Task: estimate the DFT (r2SCAN) result for NdNiP (space group P63/mmc).
Answer: resistivity times mean free path along worst axis 31.1 ×10⁻¹⁶ Ω m²

Q: What does r2SCAN+rVV10 give for Na2Tl2P2S6 (space group C2/m, no. 12)?
A: The bulk over shear modulus is 2.76, the longitudinal sound speed is 3.13 km/s, the transverse sound speed is 1.55 km/s, the mean sound speed is 1.74 km/s, the Debye temperature is 177 K and the minimum lattice thermal conductivity is 0.40 W/(m K).

Task: estimate the hybrid DFT (HSE06) result for Rb3(B12H12)Cl (space group R-3m, no. 166).
Answer: computed least direct gap 6.46 eV and computed band gap with spin-orbit coupling 6.40 eV

Q: What does DFT (r2SCAN) give for Sc2Cr4Ga3N3 (space group C2/c)?
A: The electron mass (at 14° from a) is 1.1 m_e, the electron mass (along b) is 1.6 m_e and the electron mass (at 14° from the normal to the ab plane) is 1.7 m_e.

Task: estimate the r2SCAN+rVV10 shifted to the HSE06 gap result for C30H26F8S2 (space group P-1, no. 2).
Answer: refractive index at long wavelengths 1.83, electronic permittivity 3.36, refractive index at 589 nm 1.92, birefringence at long wavelengths 0.491, birefringence at 589 nm 0.617 and Abbe number 10

Q: What does r2SCAN+rVV10 give for NaSrAs (space group Pnma, no. 62)?
A: The volume is 26.8 Å³/atom.
In the lab, NaSrAs (P-62m) shows a volume of 27.04 Å³/atom (diffraction).

Q: What does DFT (r2SCAN) give for AgCu2O2(SO4)2 (space group C2/m)?
A: The mean Bader basin volume (Ag) is 18.4 Å³, the mean Bader basin volume (Cu) is 8.3 Å³, the mean Bader basin volume (S) is 3.5 Å³ and the mean Bader basin volume (O) is 13.6 Å³.

Q: What does DFT (r2SCAN) give for LaGdO3 (space group Pnma, no. 62)?
A: The bulk over shear modulus is 2.38, the longitudinal sound speed is 5.45 km/s, the transverse sound speed is 2.83 km/s, the mean sound speed is 3.17 km/s, the Debye temperature is 376 K and the minimum lattice thermal conductivity is 0.98 W/(m K).